DFT results

Q: What does GGA-PBEsol give for VAsF in Cmmm, No. 65 (remark: not the ground state)?
A: The ρ is 5.330 g/cm3, the average nearest-neighbor distance ⟨dNN⟩ is 2.153 angstrom, the unit-cell edge length a is 6.559 angstrom, the b is 8.816 angstrom, the lattice parameter c is 3.122 angstrom and the mean distance d_avg of the 3 nearest atoms from the As site is 2.472 angstrom.

Task: estimate the PW91 result for Cs2GeI6 in Fm-3m (-3.6% uniaxial strain along [110]).
Answer: cell volume per atom 43.8 A^3/atom

Q: What does HSEsol give for a sheet of SnSSe (on the lattice of PtSSe)?
A: The calculated Eg (direct) is 1.654 eV.

Q: What does optB88-vdW give for α-quartz-type CO2 (at 9 GPa)?
A: The enthalpy relative to the P6222 phase is -252.4 meV/atom.

Task: estimate the GGA-PBE result for Cs4HgCdTe2 in R-3m, No. 166 (ε_biax = -2% in the (0001) plane).
Answer: out-of-plane strain ε⊥ for the (0001) orientation 1.106 %

Q: What does B3LYP give for CuAlTe2 in P3m1, No. 156 (at 2 GPa)?
A: The calculated Eg (direct) is 0.180 eV.
In experiments on CuAlTe2 (I-42d) at ambient pressure, the band gap is 2.06 eV (approximate).

Q: What does r²SCAN give for ZrTi2N3 in P-3m1?
A: The cell volume per atom is 10.3 A^3/atom.

Task: estimate the MACE-MPA-0 (machine-learned potential) result for Ti4VCN4 in Immm, No. 71.
Answer: G_VRH 187.6 GPa, VRH-averaged elastic modulus E 458.7 GPa, Poisson's ratio (Hill) 0.223, longitudinal sound velocity vl (polycrystalline) 9.808 km s⁻¹, transverse elastic wave velocity in the polycrystal 5.858 km s⁻¹ and Debye temperature (elastic) 913.6 K

Task: estimate the GGA-PBE result for Ni7Al2Ga2 in P-6m2, No. 187 (-3% biaxial (0001) strain at constant perpendicular cell length).
Answer: average nearest-neighbor distance ⟨dNN⟩ 2.342 angstrom, minimum distance from Ni to its nearest neighbors 2.245 angstrom and distance from Ni to its farthest first-shell neighbor 2.675 angstrom

Task: estimate the GGA-PBEsol result for Li2Fe2PAs in P4mm, No. 99.
Answer: unit-cell edge length a 3.703 angstrom, lattice parameter c 5.985 angstrom, ρ 4.682 g/cm3, average nearest-neighbor distance ⟨dNN⟩ 2.369 angstrom, minimum distance from P to its nearest neighbors 2.196 angstrom and distance from P to its farthest first-shell neighbor 2.196 angstrom

Q: What does GGA-PBE give for Cu3BrI2 in Cc, No. 9?
A: The calculated bandgap is 0.89 eV.

Q: What does GGA-PBEsol give for Al2AsSb in F-43m, No. 216 (ε_biax = -0.5% in the (001) plane)?
A: The calculated Eg (direct) is 0.447 eV.

Q: What does r2SCAN+D3(BJ) give for Pt4SSe4Te3 in Pm, No. 6?
A: The ΔEf is -0.42 eV per atom.

Task: estimate the GGA-PBE result for Cs2ScTa2O8 in P4/mmm.
Answer: unit-cell edge length a 3.869 angstrom, lattice parameter c 15.22 angstrom, ρ 5.836 g/cm3 and average nearest-neighbor distance ⟨dNN⟩ 2.288 angstrom

Q: What does GGA-PBEsol give for In5PNSb3 in R3m, No. 160?
A: The ρ is 5.722 g/cm3, the average nearest-neighbor distance ⟨dNN⟩ is 2.546 angstrom, the unit-cell edge length a is 4.287 angstrom, the lattice parameter c is 53.84 angstrom and the mean distance d_avg of the 4 nearest atoms from the N site is 2.418 angstrom.

Q: What does PET-OMAD-S (machine-learned potential) give for GaAlAs2 in P3m1?
A: The lowest q = 0 optical phonon frequency ν_opt (minus sign if imaginary) is 56.44 cm⁻¹.

Q: What does PBE+D3(BJ) give for 2H-WSe2 in P63/mmc, No. 194 (at 3 GPa)?
A: The static dielectric constant is 14.1.
In the lab, WSe2 (P63/mmc) at ambient pressure shows a static permittivity of 9 (along c).

Q: What does PET-MAD-S 1.6 (machine-learned potential) give for BiCl3 in Pm-3m, No. 221 (ε_biax = +1% in the (001) plane)?
A: The cell volume per atom is 40.1 A^3/atom.
In the lab, unstrained BiCl3 (Pna21) shows a volume of 27.58 Å³/atom (diffraction).

Q: What does MACE-MPA-0+D3(BJ) (machine-learned potential) give for In2AlSb3 in Cc, No. 9?
A: The cell volume per atom is 32.6 A^3/atom.

Q: What does PBE+U give for CsBe3MnF9 in P-6c2, No. 188?
A: The ΔEf is -3.41 eV per atom.

Task: estimate the GGA-PBE result for IrNiGeSi in Pmc21, No. 26 (remark: doubtful: it includes the strain energy of another functional's geometry).
Answer: ΔEf -0.40 eV per atom

Q: What does GGA-PBE give for an isolated sheet of BiSbSe2Te (both in-plane lattice constants changed by +1%)?
A: The ionization energy is 5.71 eV.

Task: estimate the rigid-ion Morse (force field) result for an isolated sheet of NiO (-1.6% in-plane uniaxial strain perpendicular to the shortest lattice vector).
Answer: elastic strain energy 3.936 meV/atom and 2D uniaxial stress σ (positive in tension) -1.976 N/m

Task: estimate the GGA-PBEsol result for TiCrRu2N4 in P3m1, No. 156 (at 2.5 GPa).
Answer: cell volume per atom 9.1 A^3/atom

Q: What does HSE give for Ga3NPAs in Imm2, No. 44?
A: The calculated bandgap is 0.52 eV.

Q: What does GGA-PBEsol give for 27R-SiC (+2.4% biaxial (0001) strain at constant perpendicular cell length)?
A: The conduction-band effective mass is 0.38 m_e.
Measurements on unstrained SiC (α, P63mc) find an electron mass of 0.6 m_e (averaged effective mass).

Task: estimate the GGA-PBE result for Fe5Co2MnNi2 in P4/mmm, No. 123.
Answer: D(E) averaged from about 0.2 eV below to about 0.2 eV above EF 1.121 states/eV per atom, near-EF spin polarization -42.83 % and maximum local spin moment 2.774 Bohr magnetons

Task: estimate the GFN1-xTB (tight binding) result for alpha-Si3N4 (ε_biax = -1.5% in the (10-10) plane).
Answer: calculated bandgap 4.65 eV
Experiment gives unstrained Si3N4 (P31c) an optical gap of 5.6 eV (powder, diffuse reflectance edge).

Q: What does PET-OMat-S (machine-learned potential) give for Au2BiS3 in P21/c?
A: The cell volume per atom is 25.2 A^3/atom.

Task: estimate the PBE+D3(BJ) result for In6Ga2Se5S3 in P3m1, No. 156 (+3% strain along the [1-100] axis, no transverse cell relaxation) (remark: doubtful: the gap is so narrow that the bands may be inverted).
Answer: hole eff. mass (directional harmonic avg.) 0.118 m_e

Task: estimate the GGA-PBE result for Y3Sc2AlN6 in P3m1, No. 156 (+2.4% strain along the [11-20] axis, no transverse cell relaxation).
Answer: calculated Eg (direct) 1.019 eV

Task: estimate the vdW-DF-C09 result for an isolated sheet of GeS.
Answer: electron affinity χ 3.31 eV